Computed values

crystal & symmetry & functional & remark & result & experimental value \\
\hline
pilsenite (Bi4Te3) & R-3m & r²SCAN+rVV10 & - & mean atomic volume 35 Å³/atom & volume = 34.22 Å³/atom (diffraction) \\
LaMn4B4 & P42/n & DFT (PBE) & - & max. atomic moment 1.12 μB; magnetization 0.54 T; absolute spin polarisation at the Fermi level 63 %; energy of the lowest non-ferromagnetic order relative to the ferromagnetic state 31 meV per magnetic atom & - \\
LiFe2As2 & P4mm & DFT (r2SCAN) & - & total magnetic moment per atom 0.0 μB/atom & - \\
orthorhombic KTcO(PO4) & Fdd2 & DFT (r2SCAN) & - & calculated band gap E_g 1.6 eV & - \\
BeSO4·4H2O & P-4m2 & r²SCAN+rVV10 & - & theoretical density 1.72 g/cm3; E_compound − E_competing phases 15 meV atom⁻¹; cohesive energy (E_coh) 4.08 eV per atom & BeSO4(H2O)4 (tetragonal, I-4c2): density = 1.713 g/cm³ (283.65 K) \\
hexagonal Ba3Zn2AlSi3 & P-62m & DFT (r2SCAN) & - & formation energy -0.5 eV per atom & - \\
Mn2SiO4 & I-42m & r²SCAN+U & - & calculated band gap E_g 2.6 eV & - \\
orthorhombic CsAg2F7 & Cmce & DFT (r2SCAN) & - & total magnetic moment per atom 0.0 μB/atom & - \\
triclinic AlWO4 & P-1 & hybrid DFT (HSE06) & - & calculated band gap E_g 1.8 eV & - \\
monoclinic CsWOF5 & Cm & hybrid DFT (HSE06) & - & calculated band gap E_g 6.0 eV & - \\
tetragonal LiAgO & I4/mmm & DFT (r2SCAN) & - & theoretical density 5.49 g/cm3; E_compound − E_competing phases -6 meV atom⁻¹; cohesive energy (E_coh) 3.55 eV per atom & - \\
hexagonal Cs15Mn2O3 & P-6 & DFT (r2SCAN) & - & mean atomic volume 100 Å³/atom & - \\
tetragonal Ba3In2O5I2 & I4/mmm & DFT (PBE) & - & formation energy -2.0 eV per atom & - \\
rhombohedral Lu2TaC2 & R-3m & r²SCAN+rVV10 & - & total magnetic moment per atom 0.0 μB/atom & - \\
monoclinic GdOF & Cm & DFT (r2SCAN) & the magnetic order is undecided & total magnetic moment per atom 0.0 μB/atom & - \\
monoclinic NiMn2Cr2O8 & C2/m & DFT (r2SCAN) & - & energy of the lowest non-ferromagnetic order relative to the ferromagnetic state -44 meV per magnetic atom & - \\